In experiments on GaAl2N3 (alloy, P63mc), the band gap is 4.87 eV (film, optical transmittance and reflectance). HSE06@PBE predicts that GaAl2N3 (P3m1) has a calculated band gap Eg of 4.34 eV.

PBEsol predicts that LiBSe2 (Cm) (at 20 GPa) has a calculated band gap Eg of 0.00 eV.

rVV10 gives NbW3Se4Te4 (P3m1) a calculated band gap Eg of 0.00 eV.

PBE predicts that NiPt2TiSi4 (Pm, no. 6) (+0.8% isotropic strain within the (010) plane) has a calculated band gap Eg of 0.00 eV.

LDA predicts that In7Cu3Ni4 (P3m1, no. 156) (remark: doubtful) has a calculated band gap Eg of 0.00 eV.

GW (G0W0@PBE) predicts that MgZnNBr (R3m) has a calculated band gap Eg of 2.24 eV.

RPBE gives Y6ScAlN8 (C2/m) a calculated band gap Eg of 0.25 eV.

LDA predicts that NaAgCl2 (P-3m1) has a calculated band gap Eg of 1.30 eV.

PW91 gives ZrHf3O8 (Amm2, no. 38) (+1.5% isotropic strain within the (001) plane) a calculated band gap Eg of 4.16 eV.

PBEsol predicts that TiMoN2 (C2, no. 5) has a calculated band gap Eg of 0.00 eV.

HSE06@PBE gives Al2BN3 (P3m1, no. 156) (at a pressure of 8 GPa) a calculated band gap Eg of 5.79 eV.

LDA gives Pt2La3 (R-3, no. 148) (keeping the La3Rh2 lattice) a calculated band gap Eg of 0.00 eV.